Calculated properties

With WC, we obtain for a thin (110)-oriented layer of GaN (about 8 Å thick, with In for the outermost Ga) an electron affinity of 4.5 eV.

Calculations on Pb substituting for Sn in Si2GeSn (space group P3m1) (1 in 9) with DFT-PBE yield a substitution energy of 0.8 eV.

With AM05, we obtain for the V_Mg^0 defect in half-Heusler BiMgLi (24-atom cell, from the pure elements) a formation energy of 1.8 eV.

Calculations on the rhombohedral ordered Ga0.8Al0.2As (11-20) surface (space group R3m) (6.1 Å film) with DFT-PBE yield an ionization energy of 5.1 eV.

With DFT-PBEsol, we obtain for orthorhombic InAl3Sb2As2 (space group Cmm2) an electron effective mass of 0.06 electron masses.

Calculations on In3PAsSb (space group Pm) with DFT-PBE yield a lattice constant a of 7.672 Å, a lattice constant b of 4.425 Å and a lattice constant c of 10.86 Å.

Calculations on the trigonal CuIrRb3CsC4 (11-20) surface (space group P3m1) (10.9 Å film) with DFT-HSE06 yield an electron affinity of 1.2 eV.

With DFT-PBEsol, we obtain for cubic Ga4CdMgO8 (space group F-43m) a volume of 11 Å³ per atom.

With revTPSS, we obtain for orthorhombic VTiSrBaO6 (space group Pmmm) a calculated band gap of 0.0 eV.

Calculations on the rhombohedral BiSb (11-20) surface (space group R3m) (6.7 Å film) with PBEsol+D3 (remark: doubtful: it includes the strain energy of another functional's geometry) yield a surface energy of 0.7 J/m².

With HSE06@PBE, we obtain for the hexagonal SnNaN (11-20) surface (space group P6_3mc) (8.3 Å film) an electron affinity of 2.7 eV.

With PET-OMat-S+D3(BJ) (machine-learned potential), we obtain for zinc blende ZnTe a volume of 28 Å³ per atom. When it is measured, the volume is 28.22 Å³/atom (diffraction).